Sr2NdBiO6 (space group P21/c) / r²SCAN / V/N 15.6 Å^3/atom; vs measured: volume = 15.40 Å³/atom (diffraction)
Al₂GeO₆Pb (space group R3̄) / r2SCAN+rVV10 / V/N 11.9 Å^3/atom
CsRbAl2Ti2O8 (space group P-4) / r²SCAN / V/N 19.2 Å^3/atom
BaSrBiSbO6 (space group F-43m) / r²SCAN / net spin moment 0.00 μB per atom
fluorite NpO₂ / r²SCAN / shear modulus μ 69.5 GPa / Young's modulus E 188 GPa
ordered MnBr₀.₅Cl₁.₅ (space group P2₁) / r2SCAN+U / net spin moment 0.00 μB per atom
AlAuHf (space group P6̄m2) / r²SCAN / shear modulus μ 75 GPa / Young's modulus E 191 GPa
Br₂Cl₁₀Cs₂Hg₅ (space group C2/m) / r2SCAN+rVV10 / V/N 29.9 Å^3/atom
ordered V₃Sn₀.₅Si₀.₅ (space group Pm3̄) / GGA-PBE / formation energy per atom -0.24 eV atom⁻¹
InTh₂ (space group I4/mcm) / r²SCAN / formation energy per atom -0.28 eV atom⁻¹
SrO2 (space group I4/mmm) / r²SCAN / ρ 4.76 g/cc / energy relative to competing phases 9 meV per atom / atomisation energy per atom 4.58 eV atom⁻¹; vs measured: density = 4.78 g/cm³ (tetragonal, 298 K)
LiAgAl2S4 (space group I-4) / HSE / calculated VBM–CBM gap 3.92 eV